When Li on the Zn site in ordered Hg0.25Zn0.75Te (Pmn2_1) is calculated with derived from HSE06 and from a hydrogen-like model (on r²SCAN+rVV10's band mass), the energy distance of the dopant acceptor level from the valence or conduction band edge, whichever is closer is 0.05 eV. We ran r²SCAN+rVV10 on CaO4Y2 (Fd-3m) and found that its ΔE_f is -3.67 eV/atom. We ran r²SCAN+rVV10 on Se4Sn5 (P2_1/c) and found that its ΔE_f is -0.33 eV/atom. We ran DFT-r2SCAN on CsCl-type CoZr and found that its volume is 16.5 Å³/atom. Experiment gives it a volume of 16.09 Å³/atom (diffraction). We ran DFT-r2SCAN on FeNiO12V4 (C2/m) and found that its ΔE_f is -2.26 eV/atom. When ScZr3TaC5 (R3m) is calculated with DFT-r2SCAN, the shear modulus is 169 GPa and the Young's modulus E is 406 GPa. When melilite-type BeCa2O7Si2 is calculated with r²SCAN+rVV10, the calculated density is 3.15 g/cm³, the energy above the lowest-energy combination of other phases is -17 meV/atom and the energy of cohesion is 6.44 eV/atom. In experiments on it, the density is 3.03 g/cm³ (gugiaite). When an Au2Ga2Sr(100) slab (P4/nmm) is calculated with DFT-r2SCAN, the E_vac − E_F is 3.82 eV.